First-principles data

compound	space group	case	theory	remark	result	measured
Ba2CaTeO6	Fm-3m	at a pressure of 3 GPa	PBE0@PBE	-	computed min. direct gap 6.157 eV	-
Ta2NbWAl12	Pmmm	at 20 GPa	optB88-vdW	doubtful	density of states within about 0.4 eV of the Fermi energy 0.199 states/eV per atom	-
WCrTe4	P-6m2	-	DFT (LDA)	doubtful: it includes the strain energy of another functional's geometry	formation energy from the elements -0.02 eV atom⁻¹	-
CdSb2SnS6	-	2D sheet	optB88-vdW	-	CBM depth below vacuum 5.22 eV	-
Hf3TiS8	P-3m1	-	hybrid DFT (HSE06)	-	computed min. direct gap 1.269 eV	-
NbW2MoS8	P3m1	-1.5% biaxial strain in the (0001) plane, other dimensions held	DFT (LDA)	-	computed band-gap energy 0.00 eV	-
TiS2	P-3m1	-	PBE+D3(BJ)	-	bulk modulus 46 GPa	bulk modulus 45.9 GPa (by x-ray diffraction under pressure)
L10 MnGa	-	at a pressure of 9 GPa	DFT (r2SCAN)	-	volume per atom 12.7 A^3/atom	-
cubic BaTiO3	Pm-3m	-	rev-vdW-DF2	-	computed min. direct gap 1.874 eV	band gap 3.41 eV (thermal gap from high-temperature equilibrium conductivity (above 600 C), conductivity minimum vs PO2)
CrNiTe2	P-3m1	+3% uniaxial strain parallel to [11-20]	DFT (PBEsol)	-	volume per atom 19.1 A^3/atom	-
InGaSe2	R3m	-1.6% isotropic strain within the (0001) plane	PBE0@PBE	-	computed min. direct gap 1.774 eV	-
zinc oxide (ZnO)	-	+1.5% isotropic strain within the (0001) plane	PBE+D3(BJ)	-	energy relative to the unstrained structure 3.219 meV per atom; average of the two in-plane principal stresses (tension taken as positive) 2.992 GPa	-
gallium phosphide (GaP)	R-3m	-	DFT (PBEsol)	-	volume per atom 20.2 A^3/atom	GaP (F-43m): volume 20.24 Å³/atom (diffraction)
In2GaAlSb4	Cm	-	PET-OMat-S (machine-learned potential)	-	bulk modulus 40 GPa	-
Ag6SbAsO8	P23	-	DFT (r2SCAN)	-	volume per atom 15.0 A^3/atom	-
WO3	Pm-3m	-	PET-OMat-S (machine-learned potential)	without LO-TO splitting	maximum zone-center phonon frequency (no LO-TO splitting) 620 cm^-1	-
calcite-type iron borate	-	-	DFT (PBEsol)	not the ground state	volume per atom 9.0 A^3/atom	volume 8.95 Å³/atom (diffraction)
M'-yttrium tantalate	-	-	DFT (PBE)	-	electron effective mass 1.88 m₀	-
Sn2GePb	Pmm2	-	DFT (PBEsol)	-	density of states within about 0.2 eV of the Fermi energy 0.172 states/eV per atom; average Fermi velocity 6.172 10⁵ m/s	-
GeSb2Te4	-	sheet, -2% biaxial strain in its plane	hybrid DFT (HSE06)	-	computed band-gap energy 0.67 eV	-
NbRhCoAg	Pmmm	-	DFT (PBEsol)	-	volume per atom 14.1 A^3/atom	-
GaAlNAs	P3m1	-2% biaxial strain in the (0001) plane	LAK	doubtful: it includes the strain energy of another functional's geometry	energy relative to the unstrained structure 20.54 meV per atom	-
Ta2Nb2AsP3	Pmm2	+1.2% uniaxial strain parallel to [100]	DFT (PBE)	-	computed band-gap energy 0.00 eV	-
monoclinic GaAlO3	-	-2% isotropic strain within the (001) plane	DFT (PBEsol)	-	volume per atom 9.8 A^3/atom	-
CuGa2	Amm2	at a pressure of 1.5 GPa	DFT (PBEsol)	-	computed band-gap energy 0.00 eV	-
Hf2SnGeO8	Cmmm	(001)-plane biaxial strain: +1%, cell clamped out of plane	SCAN	-	electron effective mass 0.34 m₀	-
manganese silicon nitride (MnSiN2)	Pna21	without spin polarization	PBEsol+U	doubtful: it includes the strain energy of another functional's geometry	ΔE vs. FM start 3579 meV per Mn atom	-
LaRu3As2	P6/mmm	+0.8% isotropic strain within the (0001) plane	DFT (PBEsol)	-	strain component in the direction normal to (0001) -0.688 %	-
ScSbSe3	Pnma	-	PET-OMat-S+D3(BJ) (machine-learned potential)	-	bulk modulus 52 GPa	-
MoRh9	P-6m2	-	PET-MAD-S 1.6 (machine-learned potential)	-	lowest optical-branch frequency at the BZ center (negative for an imaginary mode) 39.47 cm^-1	-
2H delafossite copper aluminum oxide	-	-3.6% isotropic strain within the (0001) plane	DFT (r2SCAN)	-	energy relative to the unstrained structure 32.81 meV per atom; average of the two in-plane principal stresses (tension taken as positive) -15.88 GPa	-
MoSiO4	Cmmm	on the lattice of MoGeO4	DFT (LDA)	-	total magnetic moment per atom 0.00 μB per atom	-